{"formula": "tetragonal dimanganese boride", "sg": "I4/mcm", "xc": "optB86b-vdW", "mean atomic volume [A^3/atom]": 9, "expt.": "volume = 9.29 Å³/atom (diffraction)"}
{"formula": "tungsten(IV) chloride", "sg": "C2/m", "xc": "r2SCAN+rVV10", "spin moment of tungsten [Bohr magnetons]": 0.00}
{"formula": "CsCdAuS2", "sg": "Cmme", "xc": "r2SCAN-L", "mean atomic volume [A^3/atom]": 29, "expt.": "volume = 27.93 Å³/atom (diffraction)"}
{"formula": "wolframite-type magnesium molybdate", "xc": "PBEsol", "heat of formation [eV per atom]": -2.3, "expt.": "MgMoO4 (C2/m): formation enthalpy = -329.9 kcal/mol (298 K)"}
{"formula": "potassium niobium oxide", "sg": "Pm-3m", "xc": "HSE06", "calculated band-gap energy [eV]": 2.9}
{"formula": "wurtzite aluminium nitride", "sg": "P63mc", "xc": "rVV10", "mean atomic volume [A^3/atom]": 11, "expt.": "volume = 10.43 Å³/atom (diffraction)"}
{"formula": "fluorite-type mercury(II) fluoride", "xc": "PBE+D3", "calculated band-gap energy [eV]": 0.9}
{"formula": "Magnéli phase tetravanadium heptoxide", "xc": "revTPSS", "net magnetic moment μ [μB per atom]": 0.5}